Compound  Space group  Case  experiment  Method  Volume [Å³/atom]
Mg₂Y₂ZnAu₃  I4mm, #107  -  -  r²SCAN  20.3
ordered Cd₀.₈Hg₀.₂Se  R3m, #160  -  -  LDA  27.7
Mg₃N₂  P6₃/mmc, #194  -  -  r²SCAN  12.5
Pt₂B  P6₃/mmc, #194  -  -  r²SCAN  12.8
ordered Mg₀.₄Zn₀.₆O  R3m, #160  -  -  r²SCAN  11.8
InSbS₃  Cmc2₁, #36  -  -  r²SCAN+D3(BJ)-ATM  23.9
alpha-MgH₂  -  at 4.5 GPa  MgH2 (P42/mnm) at ambient pressure: volume = 10.27 Å³/atom (diffraction)  PBEsol  9.3
SrAg₂PbS₄  I-42m, #121  -  -  PBEsol  22.7
SrLaPd2As2  P-3m1  -  -  r²SCAN  23.1
Ba₃SrNb₂O₉  P-3m1, #164  biaxial ε∥ = +2.4%, (0001) plane  unstrained Ba3SrNb2O9 (P63/mmc): volume = 16.33 Å³/atom (diffraction)  r²SCAN  16.0
AgH₄MoNS₄  I-4, #82  -  -  PET-OMAD-S+D3(BJ) (machine-learned potential)  14.7
Mg₂Cd₂Te₃S  Pm, #6  -  -  PET-MAD-S 1.6 (machine-learned potential)  34.1